Calculated properties

Within hybrid DFT (HSE06), Ca2SnO4 in Pbam (+1.5% biaxial strain in the (001) plane) is found to have a mean atomic volume of 13.4 A^3/atom. When unstrained Ca2SnO4 (Pbam) is measured, the volume is 13.02 Å³/atom (diffraction).
Within hybrid DFT (HSE06), AgSb$_{2}$PSe$_{2}$ in I-4m2 (at the lattice parameters of AgIn$_{2}$PSe$_{2}$) is found to have a theoretical VBM–CBM gap of 0.00 eV.